Simulation summary

Q: What does r2SCAN meta-GGA give for TiFe (Pm-3m)?
A: The bulk modulus B0 is 206 GPa.

Q: What does LAK give for trigonal Li₂ZrF₆?
A: The formation enthalpy is -3.79 eV per atom.

Experiment gives FeGa3 (P42/mnm) a formation enthalpy of -99.2 kJ/mol, or -0.257 eV/atom (powder, 298 K, direct synthesis calorimetry).
Task: estimate the MACE-MPA-0 (a learned potential that was trained on PBE), at its own relaxed structure and not DFT's result for FeGa₃ (P4₂/mnm).
Answer: formation enthalpy -0.22 eV per atom

Task: estimate the r2SCAN with independent particles and HSE06's gap, where absorption reaches 1 per μm result for α-MnS (Fm-3m) (on the r2SCAN structure) (remark: by direct transitions alone, 0.68 eV above the indirect gap).
Answer: calculated optical (excitonic) gap 3.55 eV

Q: What does r2SCAN0 give for SmNbO₄ (C2/c)?
A: The formation enthalpy is -3.50 eV per atom.

Task: estimate the rev-vdW-DF2 result for CrB (Cmcm).
Answer: spin contribution to the Cr magnetic moment 0.00 Bohr magnetons

Experimentally, InNbO4 (P2/c) has a volume of 11.96 Å³/atom (diffraction).
Q: What does r2SCAN+D3 give for InNbO₄ (P2/c)?
A: The atomic volume is 12.0 Å3/atom.

As measured, Ba4Ag3Ge20 (Pm-3n) has a Debye temperature of 323 K (type-I clathrate, calorimetric, heat capacity).
Q: What does r2SCANh give for Ba₄Ag₃Ge₂₀ (Pm3̄n) (remark: perhaps far from converged in the k-mesh)?
A: The Debye temperature TD is 245 K.

Experiment gives GeSe (Pnma) a = 10.82, c = 4.403 Å (orthorhombic black-phosphorus-like, Pnma setting, X-ray diffraction, on the paper's own axes).
Task: estimate the r2SCAN meta-GGA result for α-GeSe.
Answer: unit-cell parameter a 11.186 Å, b lattice parameter 3.788 Å and lattice constant c 4.686 Å

Experimentally, MoPt (Pmma) has a = 4.475, b = 2.729, c = 4.914 Å (on the paper's own axes).
Q: What does revTPSS give for B19 MoPt?
A: The unit-cell parameter a is 4.462 Å, the b lattice parameter is 2.721 Å and the lattice constant c is 4.915 Å.

Task: estimate the DFT (PBE) result for GdAg₂ (I4/mmm).
Answer: formation enthalpy -0.30 eV per atom

Task: estimate the r2SCAN+D4 result for LiMgVO₄ (Cmcm).
Answer: formation enthalpy -2.77 eV per atom